First-principles data

* BaCdO2 (P4/mmm, #123): DFT (r2SCAN) volume 18 Å³/atom [experimental value: BaCdO2 (Pnma): volume = 16.86 Å³/atom (diffraction)]
* ordered AgI0.5Br0.5 (P3m1, #156): r2SCAN+rVV10 density 5.46 g/cm3, E_hull (compound itself excluded from the hull) 53 meV/atom, cohesive energy Ec 2.62 eV atom⁻¹
* PrCrGe3 (P63/mmc, #194): DFT (PBE) modulus of rigidity 60 GPa, modulus of elasticity 148 GPa
* LuOI (P4/nmm, #129): DFT (r2SCAN) volume 24 Å³/atom [experimental value: volume = 22.80 Å³/atom (293 K, diffraction)]